Calculated properties

HSE06@PBE run on monoclinic GaTe finished: calculated lowest direct bandgap = 1.322 eV; vs observed: band gap 1.69 eV
DFT-PBEsol run on CuTaO3 (11-20) surface [R-3c, no. 167], 7.8 Å thick finished: calculated lowest direct bandgap = 1.359 eV; vs observed: bulk CuTaO3 (R-3c): band gap 2.23 eV (powder, diffuse reflectance)
PBE0@PBE run on GaPO4 [I-4], (100) surface, 7.4 Å film finished: calculated lowest direct bandgap = 5.875 eV; vs observed: bulk GaPO4 (P3121): band gap 7.1 eV
DFT-PBE run on HfSiC2 (11-20) surface [P3m1, no. 156], 8.3 Å thick finished: calculated lowest direct bandgap = 1.119 eV
GLLB-SC run on Si finished: calculated lowest direct bandgap = 3.054 eV; vs observed: smallest direct gap 3.4 eV (298 K, at Γ)
DFT-PBE run on ordered Sn0.5Si0.5O2 (100) surface [P-42_1m, no. 113], 4.5 Å thick finished: calculated lowest direct bandgap = 2.517 eV
HSE06@PBE run on ordered Mg0.5Zn0.5O (11-20) surface [P-6m2, no. 187], 7.0 Å thick finished: calculated lowest direct bandgap = 3.891 eV; vs observed: Mg0.5Zn0.5O (alloy, P63mc): band gap 4.5 eV (film)
RPBE run on LaY2LuO6 (11-20) surface [P3m1, no. 156], 3.7 Å thick finished: calculated lowest direct bandgap = 3.360 eV
WC run on CaBe2As2 (11-20) surface [P-3m1, no. 164], 7.7 Å thick finished: calculated lowest direct bandgap = 1.870 eV
HSE06@PBE run on Bi3SbS3Te3 [Cm, no. 8] finished: calculated lowest direct bandgap = 1.086 eV
DFT-HSE06 run on polar orthorhombic ZrO2 (100) surface, 8.0 Å thick (remark: doubtful: the cells may differ in a second way, such as a distortion that only some of them made, so their differences needn't come from the stated change) finished: calculated lowest direct bandgap = 5.215 eV; vs observed: bulk ZrO2 (monoclinic, P21/c): smallest direct gap 5.3 eV (electron energy loss spectroscopy)
WC run on CsBiF6, slab cut parallel to the (11-20) plane, ~8 Å thick finished: calculated lowest direct bandgap = 2.632 eV